Simulation summary

According to HISS, tetragonal Hg2MgMnTe4 in P-4m2 (remark: not the ground state) has a largest spin moment on one atom of 4.706 μB.

According to HSE06, cubic AlCoMn2 in F-43m (+3% biaxial strain in the (110) plane) (remark: doubtful: the run may have ended in a false, metastable or unconverged electronic or spin state) has a largest spin moment on one atom of 3.797 μB.

According to HISS, cubic O6Sr2VW in Fm-3m (remark: not the ground state; doubtful: the cell isn't fully relaxed) has a largest spin moment on one atom of 2.086 μB.

At the rVV10 level, orthorhombic Br4O4Sc3V in Fmm2 (at 1.5 GPa) shows a largest spin moment on one atom of 1.583 μB.

At the PBEsol level, tetragonal AgBr4CoCu in I-4 shows a largest spin moment on one atom of 2.281 μB.

At the WC level, cubic F6FeLa in Fm-3m shows a largest spin moment on one atom of 4.086 μB.

According to PBEsol, monoclinic Cl6HOs in C2/m (at 2 GPa) has a largest spin moment on one atom of 1.471 μB.

According to r2SCAN+rVV10, Ni2VPO7 in Cm has a largest spin moment on one atom of 1.682 μB.

According to TASK, orthorhombic manganese(II) oxide in Cmc21 (-1% biaxial strain in the (001) plane) has a largest spin moment on one atom of 4.482 μB. Experiment gives unstrained MnO (Fm-3m) an ordered moment of 4.79 μB (for Mn).

At the r2SCAN+D3(BJ)-ATM level, HfVI6 in C2/m shows a largest spin moment on one atom of 2.635 μB.

According to LDA, Rb2CrF5 in P4/mmm (+1.5% biaxial strain in the (001) plane) has a largest spin moment on one atom of 2.924 μB.

According to r2SCAN, tetragonal BeMnO4Zn2 in I-42m (-0.8% uniaxial strain along [110]) has a largest spin moment on one atom of 4.171 μB, an energy relative to the unstrained cell of 0.307 meV/atom and a uniaxial stress, positive in tension of -1.147 GPa.

At the r2SCAN+SOC level, tetragonal Li3O4U in I4/mmm shows a largest spin moment on one atom of 1.058 μB and a largest orbital moment on one atom, in size of 0.491 μB.

According to rSCAN, MgVO3 in Cmcm (-3% uniaxial strain along [001]) has a largest spin moment on one atom of 1.010 μB.

At the r2SCAN+rVV10 level, rhombohedral Fe2IKO6 in R3 shows a largest spin moment on one atom of 3.861 μB.

At the r2SCAN level, orthorhombic CdMnTe2 in Pmm2 (remark: not the ground state) shows a largest spin moment on one atom of 4.606 μB.

According to HSE06, trigonal Mg2NiO3 in P-3m1 has a largest spin moment on one atom of 1.731 μB.

At the TASK level, monoclinic Cl2FTb in C2/c shows a largest spin moment on one atom of 5.805 μB.

At the r2SCAN+rVV10 level, triclinic Hg2MnS2Se2Zn in P1 (-1.5% biaxial strain in the (001) plane) shows a largest spin moment on one atom of 4.326 μB.

According to HLE16, cubic F6K2MnV in Fm-3m has a largest spin moment on one atom of 4.728 μB.

According to PBE0-1/3, cubic F6NiZr in Fm-3m (-0.75% biaxial strain in the (001) plane) has a largest spin moment on one atom of 1.835 μB, an energy relative to the unstrained cell of 1.376 meV/atom and a mean in-plane stress, positive in tension of -1.876 GPa.

According to HLE17, monoclinic Cu2NiO4Si in P2/m has a largest spin moment on one atom of 1.548 μB.

At the RS-DDH level, tetragonal Li2MnSe4Sn in I-4 (+3% biaxial strain in the (001) plane, other dimensions held) shows a largest spin moment on one atom of 4.549 μB.

At the Hartree-Fock level, alpha-oxygen in C2/m (at 6 GPa) shows a largest spin moment on one atom of 0.728 μB.

At the HSE06 level, ilmenite-type MnNiO3 in R-3 (-2% biaxial strain in the (0001) plane) shows a largest spin moment on one atom of 2.649 μB, an energy relative to the unstrained cell of 10.12 meV/atom and a mean in-plane stress, positive in tension of -8.807 GPa. Experimentally, unstrained MnNiO3 (R-3) has an ordered moment of 2.2 μB (for Mn, neutron diffraction).

According to PBEsol, monoclinic MgMn5SSe5 in Cm (on the lattice of Ca5MgSSe5) has a largest spin moment on one atom of 4.485 μB.

According to WC, tetragonal La2Mn2O3Se2 in I4/mmm has a largest spin moment on one atom of 3.969 μB. Experiment gives it an ordered moment of 4.147 μB (for Mn, 6 K, neutron powder diffraction).

According to optB86b-vdW+U, orthorhombic CuGeO3 in Pmma (+1% biaxial strain in the (001) plane, other dimensions held) (remark: not the ground state) has a largest spin moment on one atom of 0.762 μB.

At the r2SCAN level, monoclinic CrMo2Na3O6 in C2/m (remark: not the ground state) shows a largest spin moment on one atom of 2.460 μB.

According to HISS, triclinic Cl5CrFW in P1 (remark: not the ground state) has a largest spin moment on one atom of 2.592 μB.

At the vdW-DF-cx level, CdNiC2O6 in R-3 (+2% biaxial strain in the (0001) plane) shows a largest spin moment on one atom of 1.592 μB.

At the rVV10 level, monoclinic copper(III) fluoride in C2/m (-1.6% biaxial strain in the (001) plane) shows a largest spin moment on one atom of 1.101 μB, an energy relative to the unstrained cell of 2.598 meV/atom and a mean in-plane stress, positive in tension of -2.105 GPa.